Computed values

compound & symmetry & case & functional & remark & result & lab value \\
\hline
TaVTi$_4$Ga$_2$ & I4/mmm & +1% equibiaxial strain in (001) & DFT (PBEsol) & without LO-TO splitting & top optical phonon 277 cm-1 & - \\
TiRuCN & I-4m2 & - & PET-MAD-S 1.6 (machine-learned potential) & without LO-TO splitting & top optical phonon 590 cm-1 & - \\
CsRbGeF$_4$Br$_2$ & I-4m2 & - & TM & - & mean electron mass 0.61 m_e & - \\
YPd$_6$Ga & P4/mmm & - & DFT (PBEsol) & - & volume 15.6 Å³/atom & - \\
Rb3GaP2O8 & C2/m & - & r²SCANh & - & theoretical band gap 6.00 eV & - \\
Y$_2$C electride & - & - & DFT (r2SCAN) & - & volume 23.2 Å³/atom & volume = 22.71 Å³/atom (diffraction) \\
1T-PtS2 & P-3m1 & +3.38% shear strain between [1-100] and [0001] & rVV10 & - & lowest optical phonon at the zone centre (negative if imaginary) 273.2 cm⁻¹ & - \\
KNaBa$_2$Br$_6$ & R3 & +1.5% (0001) biaxial strain, out-of-plane dimension fixed & DFT (PBEsol) & - & static permittivity 6.5 & - \\